Simulation summary

Q: What does WC give for an atomically thin sheet of Cr2ICl5 (remark: doubtful)?
A: The IP is 6.5 eV.

Q: What does PBE give for MgBe3O4 [P3m1] (remark: doubtful)?
A: The orientationally averaged effective hole mass (harmonic average) is 1.708 m_e.

Task: estimate the MACE-MPA-0+D3(BJ) (machine-learned potential) result for AlGa3O6 [Cm].
Answer: mixing energy relative to Al2O3 and Ga2O3 in the C2/m structure 0.084 meV per atom

As measured, GaTe (C2/m) has an ionisation energy of 4.95 eV.
Task: estimate the LDA result for a sheet of hexagonal GaTe [P63/mmc] (2 layers).
Answer: IP 5.0 eV

Experiment gives Nb4N5 (I4/m) a volume of 11.28 Å³/atom (diffraction).
Task: estimate the PET-OMat-S (machine-learned potential) result for Nb4N5 [I4/m].
Answer: cell volume per atom 12 A^3/atom

Q: What does PBE give for the (11-20) InAlAsSb surface [R3m] (5.9 Å film)?
A: The calculated VBM–CBM gap is 0.0 eV.

Task: estimate the EAM (force field) result for FeCoNiAl [P4mm].
Answer: cell volume per atom 12 A^3/atom

Q: What does PBE give for GaAl5PAs5 [P3m1]?
A: The a-axis lattice constant is 3.743 angstrom and the lattice parameter c is 18.23 angstrom.

Q: What does r2SCAN give for Ta2AsP [P-6m2]?
A: The formation energy per atom is -0.8 eV per atom.

Task: estimate the PBE+D3(BJ) result for MgPbO2 [P4mm].
Answer: a-axis lattice constant 3.998 angstrom, lattice parameter c 4.199 angstrom, crystallographic density Dx 6.521 g/cm³, average nearest-neighbour interatomic distance 2.105 angstrom and mean interlayer distance 4.199 angstrom

Q: What does HSE06@PBE give for Ga3P2As [P3m1]?
A: The calculated VBM–CBM gap is 2.0 eV.

Q: What does MACE-MPA-0 (machine-learned potential) give for Ta2NbN3 [Imm2]?
A: The cell volume per atom is 11 A^3/atom.

Q: What does HSE06@PBE give for the (100) Ga2AlPAs2 surface [I-4m2] (7.9 Å film)?
A: The conduction band minimum below the vacuum level is 3.8 eV.

Q: What does MACE-MPA-0 (machine-learned potential) give for the (110) surface of zinc-blende NbN [F-43m] (6.7 Å film)?
A: The surface energy σ is 1.0 J/m^2.

Task: estimate the PBEsol result for Cd_Ag in Cu3AgI4 [P-43m] (1 in 4).
Answer: calculated widest band gap in the vicinity of the Fermi level 0.743 eV and calculated energy gap between occupied and unoccupied states 0.000 eV

Task: estimate the HSE06 result for the (110) surface of YScInN3 [I4mm] (7.0 Å film).
Answer: calculated Eg (direct) 1.780 eV

Q: What does rev-vdW-DF2 give for Ga4TeSeS2 [Cm]?
A: The formation energy per atom is -0.6 eV per atom.

Task: estimate the r2SCAN+D3(BJ) result for Hf2ZrNb2S10 [Cm].
Answer: cell volume per atom 21 A^3/atom

Task: estimate the PBEsol result for Pd3PtGe2Si2 [Pm].
Answer: mean nearest-neighbour (NN) distance of palladium for a coordination number of 10 2.690 angstrom and mean nearest-neighbour (NN) distance of platinum for a coordination number of 10 2.689 angstrom

Task: estimate the MACE-MPA-0 (machine-learned potential) result for an atomically thin sheet of BiGaS3.
Answer: formation energy per atom -0.4 eV per atom

Q: What does PBEsol give for a thin (001)-oriented layer of SnSb (about 9 Å thick, with Ga for the outermost Sn)?
A: The vacuum work function is 4.6 eV.

Task: estimate the MACE-MPA-0 (machine-learned potential) result for YInTeSe [R3m].
Answer: cell volume per atom 32 A^3/atom

Task: estimate the revPBE result for Ti2VC2N [I4mm] (remark: doubtful: it includes the strain energy of another functional's geometry).
Answer: formation energy per atom -1.1 eV per atom

Task: estimate the WC result for an atomically thin sheet of InBiPBr (under +2% of biaxial strain in its plane) (remark: doubtful).
Answer: IP 5.0 eV

In the lab, MoP2 (orthorhombic Cmc21) shows a band gap of 0 eV (metallic, no gap).
Q: What does revPBE give for MoP2 [C2/m]?
A: The calculated VBM–CBM gap is 0.0 eV.

Q: What does PET-OMAD-S+D3(BJ) (machine-learned potential) give for MgCdCl4 [C2/m]?
A: The cell volume per atom is 22 A^3/atom.

Q: What does rVV10 give for a sheet of brucite H2MgO2 [P-3m1] (4 layers)?
A: The IP is 4.6 eV.

Q: What does r2SCAN give for Sn3Ge3Si4 [R3m]?
A: The electronic density of states near the Fermi level (within about 0.4 eV) is 0.044 states/eV per atom.

Task: estimate the PBE result for neutral V_Hf (site 5 of 5) in Hf9Zr [P-6m2] (40-atom cell, Zr-rich) (remark: doubtful: it includes the strain energy of another functional's geometry).
Answer: E_f 2.0 eV

Task: estimate the PBE+D3 result for neutral V_Ga (site 7 of 8) in Ga8Se7S [P1] (32-atom cell, from the pure elements) (remark: doubtful: it includes the strain energy of another functional's geometry).
Answer: E_f 2.3 eV

Task: estimate the PET-MAD-S 1.6 (machine-learned potential) result for neutral In_Sc (site 2 of 3) in YSc6InN8 [Cmmm] (32-atom cell, from the pure elements).
Answer: E_f 4.5 eV

Q: What does LDA give for neutral V_Pb (next to 4 Si) in Pb3Si2C [I-4m2] (30-atom cell)?
A: The electronic density of states near the Fermi level (within about 0.4 eV) is 0.275 states/eV per atom.